Calculated properties

Task: estimate the DFT (LDA) result for MnSe (space group F-43m) (spins alternating (111) planes).
Answer: net spin moment 0.0 μB/atom

Q: What does rev-vdW-DF2 give for monoclinic iron(II) chloride (space group C2/m, No. 12) (+3% biaxial strain in the (001) plane, other dimensions held) (remark: not the ground state)?
A: The net spin moment is 0.0 μB/atom.
In the lab, unstrained FeCl2 (R-3m) shows a saturation moment per atom of 1.467 μB (single crystal, in a saturating field, 4.2 K, saturation magnetisation above the metamagnetic transition).